DFT results

When Hf3Ir2Cu (P2/m) is calculated with r2SCAN meta-GGA, the atomic volume is 17.1 A^3/atom. When Sc5NO5 (C2/m, No. 12) is calculated with HISS, the calculated band gap is 0.00 eV. We ran r2SCAN+D3(BJ)+SOC on Zr2PtGa2 (P4/mbm, No. 127) and found that its DOS within ~0.4 eV of E_F is 0.368 states/eV per atom. We ran DFT (PBEsol) on the (001) facet of ZrS2 (Fd-3m, No. 227) (12.9 Å thick) and found that its ionization potential (IP) is 5.82 eV. As measured, ZrS2 (P-3m1) has an ionisation energy of 6.9 eV (single crystal, (001) face, photoemission threshold). We ran HSE12s on the (110) facet of MgScAu2 (Fm-3m, No. 225) (7.0 Å thick) and found that its calculated band gap is 0.00 eV. When Ge replacing In (site 2 of 2) in In4Ga2P3Sb3 (P1, No. 1) (1-in-8 replacement) is calculated with r2SCAN meta-GGA (remark: doubtful), the ΔE_sub is 1.28 eV. When the (110) facet of VPdAu (I4mm, No. 107) (3.9 Å thick) is calculated with DFT-LDA, the DOS within ~0.2 eV of E_F is 1.153 states/eV per atom and the spin polarization around the Fermi energy is 4.01 %. When SrAl2Ge2 (Fmmm, No. 69) is calculated with r2SCAN meta-GGA (remark: doubtful: it relaxed to a cell whose proportions differ from the given one's by over 8%), the DOS within ~0.4 eV of E_F is 0.164 states/eV per atom. When Cd substituting for Zn in Zn4B6O13 (I-43m) (1 in 8) is calculated with HSE06 hybrid DFT, the calculated max. energy gap near E_F is 5.192 eV and the calculated HOMO-LUMO gap is 5.192 eV. In the lab, undoped Zn4B6O13 (I-43m) shows a band gap of 5.8 eV. When Cs2CdTiO4 (I-4) is calculated with HSE06 hybrid DFT, the energy at which optical absorption first reaches 10 per micrometre is 5.773 eV, the reflectance R at λ = 589 nm is 7.995 %, the n(589 nm) is 1.788, the absorption index k at 589 nm is 0.000, the n(193 nm) is 2.389 and the absorption index k at 193 nm is 0.322. When LuScCF2 (C2/m) is calculated with BEEF-vdW, the Voigt–Reuss–Hill shear modulus is 47.62 GPa, the VRH-averaged elastic modulus E is 111.9 GPa, the highest Γ-point phonon frequency of the simulation cell is 615.4 cm^-1, the ν_H is 0.175, the longitudinal wave speed c_L in a polycrystal is 4.379 km/s and the polycrystalline shear wave velocity is 2.748 km/s. When the (100) facet of GaAl4PSb4 (Imm2, No. 44) (8.5 Å thick) is calculated with DFT (PBEsol), the ionization potential (IP) is 5.00 eV. We ran DFT (PBEsol) on a neutral Zn vacancy (site 1 of 5) in Cd2Zn5S5Se2 (R3m) (42-atom cell, from the pure elements) and found that its defect formation enthalpy ΔH_f is 3.94 eV. When Cu replacing Ta in 1T-TaS2 (1-in-9 replacement) is calculated with HSE12s+SOC, the DOS within ~0.4 eV of E_F is 0.316 states/eV per atom. When the (10-10) facet of K2AlF6 (P-3m1, No. 164) (9.7 Å thick) is calculated with DFT (PBEsol) (remark: doubtful: a missing or small moment may come from starting with too little spin, or none), the DOS within ~0.2 eV of E_F is 1.513 states/eV per atom. When the (001) surface of Ti5MoMn6 (Immm) (18.7 Å film) is calculated with r2SCAN meta-GGA (remark: doubtful), the magnetic moment per atom is 0.44 Bohr magnetons per atom. When a sheet of AlGeTe3 is calculated with r2SCAN+D3(BJ), the ionization potential (IP) is 5.57 eV. When the (100) surface of Cs2PdI2Cl4 (I4/mmm) (8.0 Å film) is calculated with DFT (PBEsol), the conduction band minimum below the vacuum level is 5.10 eV. When CuGaCl2I2 (P1) is calculated with r2SCAN meta-GGA, the calculated max. energy gap near E_F is 2.369 eV and the calculated HOMO-LUMO gap is 2.369 eV. We ran HSE06 hybrid DFT on the (100) surface of NbRh2Zn (I4/mmm) (8.1 Å film) and found that its WF is 4.37 eV. When Y2MnAuC (P4/mmm, No. 123) is calculated with WC, the DOS within ~0.4 eV of E_F is 0.644 states/eV per atom and the highest spin magnetic moment among all atomic sites is 3.001 Bohr magnetons. When the (11-20) facet of Y2SnC (R-3m, No. 166) (3.6 Å thick) is calculated with SOGGA, the calculated band gap is 0.00 eV. We ran PET-MAD-S 1.6 (machine-learned potential) on a neutral vacancy on the Ge sublattice (next to 3 C) in ordered Ge1.5Si2.5C3 (Cm, No. 8) (42-atom supercell, referenced to the pure elements) and found that its defect formation enthalpy ΔH_f is 2.22 eV. We ran PBE0-1/3 on a neutral vacancy on the Zn sublattice (site 4 of 6) in MgZn6S7 (R3m, No. 160) (supercell size: 42 atoms) (remark: doubtful: the moment doesn't fit the electron count, so bands are partly filled on this k-mesh) and found that its calculated max. energy gap near E_F is 3.082 eV, its calculated HOMO-LUMO gap is 0.000 eV, its total spin magnetic moment of the cell is 1 Bohr magnetons and its highest spin magnetic moment among all atomic sites is 0.495 Bohr magnetons.